{"compound": "CdMgSTe", "space_group": "Pmm2", "system": "-0.75% biaxial strain in the (100) plane", "method": "PET-OMAD-S+D3(BJ) (machine-learned potential)", "average volume per atom [A^3/atom]": 27.1}
{"compound": "HfIr3", "space_group": "Pm-3m", "system": "at 2 GPa", "lab value": "HfIr3 (Pm-3m) at ambient pressure: volume 15.13 Å³/atom (diffraction)", "method": "TM", "average volume per atom [A^3/atom]": 15.0}
{"compound": "NiCo2Ti", "space_group": "P4/mmm, No. 123", "method": "MACE-MPA-0 (machine-learned potential)", "average volume per atom [A^3/atom]": 11.8}
{"compound": "PdCo3Si4", "space_group": "R3", "method": "PET-OMAD-S (machine-learned potential)", "average volume per atom [A^3/atom]": 11.3}